Computed values

MgCdSe2 (P-4m2) | r²SCAN | volume 27.5 Å3/atom
YbNi4Cd (F-43m) | r²SCAN | volume 13.9 Å3/atom
Sr2Rh (Fm-3m) | MACE-MPA-0 (machine-learned potential) | volume 33.6 Å3/atom
Nb5Ag (Cmmm) | r2SCAN+rVV10 | volume 17.7 Å3/atom
BaZrSe3 (Pm-3m) | WC | volume 28.1 Å3/atom
KTaO3 (Cmmm) | HSE | volume 13.4 Å3/atom [experimental value: KTaO3 (Pm-3m): volume 12.69 Å³/atom (298 K, diffraction)]
CaAuH3 (R3m) | HSE12s | volume 12.9 Å3/atom
CSi7 (R3m) | BEEF-vdW | volume 17.9 Å3/atom
TaW3Mo4 (Pmm2) | HSE | volume 16.1 Å3/atom
Rb2N3I (P4/mbm) | GGA-PBEsol | volume 25.7 Å3/atom
Al2SnSi3O11 (P1) | rVV10 | volume 13.6 Å3/atom
HgCdC4N4S4 (I-4), -3% uniaxial strain along [100] | r²SCAN | volume 20.4 Å3/atom
beta-MnB | HSE (remark: doubtful) | volume 9.3 Å3/atom [experimental value: volume 8.58 Å³/atom (diffraction)]
MgPd2Ga (Fm-3m) | r2SCAN-L | volume 15.1 Å3/atom
Mg3SnS4 (P4/mmm) | CHGNet 0.3.0 (machine-learned potential) | volume 19.6 Å3/atom
HgZn3S4 (Cm) | PET-OMAD-S (machine-learned potential) | volume 20.6 Å3/atom
In4SbPBi2 (I-4), (001) in-plane biaxial strain of +1% | GGA-PBEsol | volume 33.8 Å3/atom
NiAl3 (C2/m), under uniaxial strain of +1% in the [100] direction | PET-OMAD-S (machine-learned potential) | volume 13.9 Å3/atom
BaSn3Pd (I4mm) | r²SCAN | volume 27.3 Å3/atom
TiNi5 (Cmmm), under uniaxial strain of -2% in the [001] direction | MACE-MPA-0 (machine-learned potential) | volume 11.5 Å3/atom
Ta5Pt (Cmmm) | GGA-PBEsol | volume 17.1 Å3/atom
Hf2SSe2Te (P3m1) | vdW-DF3-opt2 | volume 25.2 Å3/atom
LiBSiS4 (I-4) | PET-OMAD-S (machine-learned potential) | volume 18.1 Å3/atom
Cu2Fe2Te3S (C2) | GGA-PBEsol (remark: not the ground state) | volume 21.1 Å3/atom
ZrPd3B (Pm-3m) | rSCAN | volume 15.1 Å3/atom
CsAgHgSe2 (I-4m2) | PET-MAD-S 1.6 (machine-learned potential) | volume 29.6 Å3/atom
Hf5ZrGa2N2 (Amm2) | r²SCAN | volume 16.5 Å3/atom
ThCdNAs (R-3m), under uniaxial strain of +1.5% in the [11-20] direction | HSE | volume 21.0 Å3/atom
Cu2CrGaO4 (C2/m) | GGA-PBEsol | volume 10.7 Å3/atom
Si3Ge5 (R3m) | r²SCAN | volume 21.7 Å3/atom
Ba2CaS3 (P-3m1) | DFT-LDA | volume 27.8 Å3/atom
Hf3VC4 (Pm-3m) | HSE | volume 11.6 Å3/atom